Computed values

[r²SCAN] monoclinic OsNd2LiO6 (space group No. 14): ΔHf = -2.67 eV per atom
[r²SCAN] monoclinic Pt2YLu2 (space group No. 12): ΔHf = -1.13 eV per atom
[r2SCANh] orthorhombic AuNa2RbO2 (space group No. 58): ΔHf = -1.18 eV per atom
[r²SCAN] CsCuSO4 (space group F-43m): atomic volume = 18.8 A^3/atom
[r2SCAN+U] tetragonal Ni5O6 (space group No. 123): magnetization M = 0.00 μB/atom
[HSE] orthorhombic TiYLiO4 (space group No. 57): calculated bandgap = 4.00 eV
[r2SCAN+D4] CNSeI (space group Pnma): calculated direct band gap = 1.84 eV
[r²SCAN] monoclinic ZrMgLa2O6 (space group No. 12): D_calc = 6.14 g cm⁻³, energy relative to the most stable decomposition products = 19 meV/atom, atomisation energy per atom = 6.82 eV per atom
[r2SCAN+rVV10] LiBaSb (space group P63/mmc): D_calc = 4.66 g cm⁻³, energy relative to the most stable decomposition products = -69 meV/atom, atomisation energy per atom = 3.36 eV per atom
[GGA-PBE] α-quartz SiO2 (space group No. 154): atomic volume = 13.4 A^3/atom [measured: volume 12.58 Å³/atom (298 K, diffraction)]
[PBE, unrelaxed] orthorhombic FeAgOF2 (space group No. 74): average altermagnetic spin-splitting energy at the PBE level = 0.062 eV, maximal altermagnetic spin-splitting energy at the GGA-PBE level = 0.26 eV, maximum local magnetic moment (PBE) = 3.48 μB
[DD-RSH-CAM] tetragonal BeMgCaN2 (space group No. 129): calculated excess of the smallest direct bandgap over the fundamental bandgap at the DD-RSH-CAM level = 0.00 eV
[r²SCAN] K4Au2O (space group P-62m): magnetization M = 0.00 μB/atom
[r²SCAN] Tm5Re2O12 (space group C2/m): ΔHf = -3.25 eV per atom
[r²SCAN] NaLaTc2O6 (space group Pmn21): magnetization M = 0.00 μB/atom
[r²SCAN] thortveitite-type Cd2As2O7: magnetization M = 0.00 μB/atom
[GGA-PBE] GdPdCd (space group P-62m): largest atom-resolved magnetic moment = 6.99 μB, magnetization = 0.00 T, modulus of the electron spin polarization P(EF) = 0.0 %, energy advantage of parallel spin alignment over the best alternative arrangement = -6 meV per magnetic atom [measured: saturation moment per atom 2.433 μB (4.2 K, magnetization at 5 T)]
[r2SCAN+U] KCoO2 (space group P4/nmm): D_calc = 3.78 g cm⁻³, energy relative to the most stable decomposition products = -45 meV/atom [measured: density 3.65 g/cm³ (tetragonal, powder, directly measured, not X-ray density)]
[r²SCAN] cubic AuLi2Sb (space group No. 216): D_calc = 7.85 g cm⁻³, atomisation energy per atom = 2.86 eV per atom, DOS at the Fermi level = 0.05 per eV per atom
[r2SCAN+D4] CI6Cl3 (space group Cm): magnetization M = 0.00 μB/atom
[r²SCAN] tetragonal Cu10Te4S13 (space group No. 121): ΔHf = -0.19 eV per atom
[r²SCAN] tetragonal Sn2MgCa2Sr (space group No. 122): calculated bandgap = 0.84 eV
[GGA-PBE] trigonal VMnNaF6 (space group No. 163): largest atom-resolved magnetic moment = 4.23 μB, magnetization = 0.30 T
[r2SCAN+U] triclinic NbMnO4 (space group No. 2): largest atom-resolved magnetic moment = 3.33 μB, magnetization = 0.00 T, energy advantage of parallel spin alignment over the best alternative arrangement = -17 meV per magnetic atom
[r²SCAN] orthorhombic Ir4FeMn (space group No. 47): ΔHf = -0.13 eV per atom
[G₀W₀@r2SCAN, before the exciton] simmonsite AlLiNa2F6: calculated G0W0 band gap without excitonic effects = 13.33 eV
[r2SCAN+rVV10] tetragonal Bi2YO4Cl (space group No. 123): atomic volume = 16.4 A^3/atom [measured: volume 16.46 Å³/atom (diffraction)]
[GGA-PBE] tetragonal In2Au4Ce (space group No. 139): largest atom-resolved magnetic moment = 0.91 μB, magnetization = 0.00 T, modulus of the electron spin polarization P(EF) = 0.0 %, energy advantage of parallel spin alignment over the best alternative arrangement = -2 meV per magnetic atom
[r²SCAN] β-MgPd3 (space group Pm-3m): magnetization M = 0.00 μB/atom
[HSE] orthorhombic Al2PbO4 (space group No. 40): calculated direct band gap = 5.04 eV
[r²SCAN] cubic SnRhBa (space group No. 198): calculated bandgap = 0.00 eV
[GGA-PBE] monoclinic Co2K5S6 (space group No. 12): D_calc = 2.18 g cm⁻³, energy relative to the most stable decomposition products = 48 meV/atom, atomisation energy per atom = 3.32 eV per atom, DOS at the Fermi level = 0.72 per eV per atom